First-principles data

Au4PO4Br in C2/m, No. 12 / PBE / electronic density of states near the Fermi level (within about 0.2 eV): 0.583 states/eV per atom
LaTeCl in P4/nmm, No. 129, -3.6% uniaxial strain along [110], other dimensions held / PBEsol (remark: doubtful: the gap is so narrow that the bands may be inverted) / hole conductivity effective mass (directional harmonic mean): 0.360 m_e
WMoN2 in P-3m1 / MACE-MPA-0 (machine-learned potential) / polycrystalline shear modulus in the Voigt-Reuss-Hill approximation: 221.3 GPa / Hill-averaged Young's modulus: 570.6 GPa / stiffness matrix element C11: 727.0 GPa / stiffness matrix element C12: 348.8 GPa / stiffness matrix element C13: 242.9 GPa / stiffness matrix element C33: 938.2 GPa
SnGeSi2O8 in P2/m, No. 10, +1.5% biaxial strain in the (001) plane / LDA / hole conductivity effective mass (directional harmonic mean): 1.359 m_e
TiPtSiGe in Pmc21, No. 26, +4.5% biaxial strain in the (001) plane / PBEsol (remark: doubtful: it relaxed to a cell whose proportions differ from the given one's by over 8%) / electronic density of states near the Fermi level (within about 0.2 eV): 0.652 states/eV per atom / strain energy: 26.36 meV per atom / average of the two in-plane principal stresses (tension taken as positive): 5.410 GPa
TaNbMo2Co12 intermetallic in P-6m2, No. 187 / LAK (remark: doubtful) / electronic density of states near the Fermi level (within about 0.4 eV): 0.740 states/eV per atom / spin polarisation near the Fermi level: -20.58 % / maximum local spin moment: 1.057 μ_B
LiAgH2O2 in Pma2, at 6 GPa / LDA / electron effective mass m*: 0.61 m_e
VMoS4 (vanadium molybdenum sulfide) in P-6m2, No. 187 / PBE+D3(BJ) / volumetric mass density: 4.514 g/cm^3 / mean distance to the closest neighbouring atom: 2.372 Å / a-axis length: 3.146 Å / lattice constant c: 11.81 Å / average distance from the V site to its 6 nearest neighbors: 2.347 Å
HfZrW2Cr2 intermetallic in Imm2, No. 44, +0.8% uniaxial strain along [010] / PBEsol / cell volume per atom: 16.3 Å3/atom
HfZrS2TeSe in Pm, No. 6, -2.4% biaxial strain in the (001) plane / PBE+D3(BJ) / a-axis length: 6.254 Å / unit-cell parameter b: 3.624 Å / lattice constant c: 12.57 Å / volumetric mass density: 6.303 g/cm^3 / mean distance to the closest neighbouring atom: 2.598 Å / minimum first-shell coordination distance d_min of S: 2.496 Å
ordered Ga0.5Al0.5Sb in P3m1, No. 156 / PET-OMat-S+D3(BJ) (machine-learned potential) / cell volume per atom: 29.0 Å3/atom
GaAl5As6 in P3m1 / r2SCAN / cell volume per atom: 22.9 Å3/atom
epsilon-Ag3Sn in Pmmn, No. 59 / PBE / cell volume per atom: 19.3 Å3/atom; vs experiment: volume = 18.49 Å³/atom (diffraction)
TiAl intermetallic in P4/nmm, No. 129, -1.5% uniaxial strain along [100] / MEAM (force field) (remark: without LO-TO splitting) / top zone-centre optical mode: 360 cm^-1
Rb2ZnCuCl6 (rubidium zinc copper chloride) in P-3m1, No. 164 / PBEsol / formation energy: -1.32 eV/atom
MnCoNi6 in C2/m, +1% biaxial strain in the (001) plane / MEAM (force field) / cell volume per atom: 11.3 Å3/atom
AgInSeS in I212121, No. 24 / r2SCAN / electron effective mass m*: 0.10 m_e
hcp Ru in P63/mmc, at 5 GPa / LDA / cell volume per atom: 13.0 Å3/atom; vs experiment: Ru (P63/mmc) at ambient pressure: volume = 13.55 Å³/atom (diffraction)
SrAu2O4 in I41/a / PBEsol / cell volume per atom: 13.8 Å3/atom; vs experiment: volume = 13.88 Å³/atom (diffraction)
Sr2HfZrO6 in P4/mmm / HSE06@PBE / theoretical band gap E_g: 5.39 eV
moganite (SiO2) in C2/c, No. 15, -1% uniaxial strain along [001] / Vashishta (force field) / cell volume per atom: 12.7 Å3/atom; vs experiment: unstrained SiO2 (C2/c): volume = 12.67 Å³/atom (298 K, diffraction)
YAg2GaH8 in I-4 / PET-MAD-S 1.6 (machine-learned potential) / cell volume per atom: 10.5 Å3/atom
VNbO4 (vanadium niobium oxide) in Cmmm, No. 65, -2% uniaxial strain along [100] / PBEsol / cell volume per atom: 10.7 Å3/atom
zinc blende ZnS, +1% biaxial strain in the (001) plane / PET-OMAD-S (machine-learned potential) / cell volume per atom: 19.4 Å3/atom; vs experiment: unstrained ZnS (F-43m): volume = 19.09 Å³/atom (diffraction)
Pt5CoAl6 in Cmmm / r2SCAN (remark: doubtful: it relaxed to a cell whose proportions differ from the given one's by over 8%) / electronic density of states near the Fermi level (within about 0.4 eV): 0.291 states/eV per atom / spin polarisation near the Fermi level: -9.31 % / maximum local spin moment: 1.597 μ_B
PbTiO3 (lead titanium oxide) in Pm-3m, No. 221, on the lattice of PbHfO3 / HSE06 / theoretical minimum vertical band gap: 2.844 eV
BaSr2MgGe2O8 in P-3m1, -4.5% biaxial strain in the (0001) plane, other dimensions held / r2SCANh / theoretical minimum vertical band gap: 5.609 eV
ordered In0.75Ga0.25Te in I422, No. 97, -2.4% uniaxial strain along [001], other dimensions held / MACE-MPA-0 (machine-learned potential) / strain energy: 3.520 meV per atom / uniaxial stress (tension positive): -1.478 GPa
Ga3As2Sb in P3m1, No. 156, -1% biaxial strain in the (0001) plane / PBE / a-axis length: 4.139 Å / lattice constant c: 20.57 Å / volumetric mass density: 5.231 g/cm^3 / mean distance to the closest neighbouring atom: 2.511 Å / minimum first-shell coordination distance d_min of Sb: 2.599 Å / longest Sb bond length in the first coordination shell: 2.684 Å
InAs (indium arsenide), -3% biaxial strain in the (001) plane / PBE (remark: doubtful: it includes the strain energy of another functional's geometry) / strain energy: 25.20 meV per atom
GaP (gallium phosphide) / HSE06 / theoretical band gap E_g: 2.35 eV; vs experiment: band gap = 2.26 eV (approximate)
RuNiGeSi in Pm, No. 6 / SevenNet-0 (machine-learned potential) / softest optical mode frequency at q = 0 (negative if unstable): 78.38 cm^-1